Computed values

Compound, Space group, System, lab value, Method, Remark, Mean atomic volume [Å³/atom]
B1-MoN, Fm-3m, -, MoN (P63mc): volume 10.01 Å³/atom (diffraction), optB86b-vdW, -, 10.1
NbMoF6, P4/mmm, -, -, PET-OMat-S (machine-learned potential), -, 18.3
ScTa3, Fm-3m, -, -, AM05, -, 18.4
In2Al2STe3, P3m1, +1% biaxial strain parallel to (0001), -, r2SCAN+D3(BJ), -, 31.6
TaIrCo4, F-43m, -, -, DFT-PBEsol, -, 11.9
Ca3P2, P63/mmc, -, -, DFT-r2SCAN, -, 30.8
Ta4WCr3N4, Amm2, -, -, DFT-PBEsol, -, 11.2
Ta2B, I4/mcm, -, volume 13.56 Å³/atom (diffraction), r2SCAN-L, -, 13.7
PbFCl-type bismuthyl bromide, -, -, volume 20.64 Å³/atom (diffraction), r2SCAN+D3(BJ), -, 20.9
TaNbZr2Se6Te2, P3m1, -, -, r2SCAN+rVV10, -, 25.0
In6GaSb7, R3, -, -, HISS, -, 33.4
Al5PSb4, I-4, under 1.5 GPa pressure, -, SCAN, -, 26.7
MgGa2SnN4, Pmm2, -, -, DFT-r2SCAN, -, 12.1
Zr4Si2CN, P-3m1, -, -, r2SCAN+D3(BJ)-ATM, -, 15.7
NbPtSTe3, P3m1, -, -, r2SCAN+rVV10, -, 25.8
HfTi2O6, C2/m, -, -, DFT-PBEsol, -, 11.3
C10Br22, P-1, -, -, r2SCAN+D3(BJ), "doubtful: the cells may differ in a second way, such as a distortion that only some of them made, so their differences needn't come from the stated change", 25.0
BeSnPSb, Cc, -, -, PET-MAD-S 1.6 (machine-learned potential), -, 23.6
Sr2TaO4, I4/mmm, "ε_[100] = -1.5%, uniaxial", -, DFT-PBEsol, -, 14.3
La2Ir3GaSi4, P-4m2, at 6 GPa, -, DFT-PBEsol, -, 17.0
alpha-arsenic, -, -, "volume 21.33 Å³/atom (78 K, diffraction)", HSE06+D3(BJ), -, 20.2
indium orthovanadate-V, -, -1% biaxial strain parallel to (100), unstrained InVO4 (Cmcm): volume 13.53 Å³/atom (diffraction), DFT-PBEsol, -, 10.9
Ag4PtCu3, C2/m, -, -, EAM (force field), -, 14.9
Sr2Os4GeP3, Amm2, under 9 GPa pressure, -, DFT-PBEsol, -, 16.5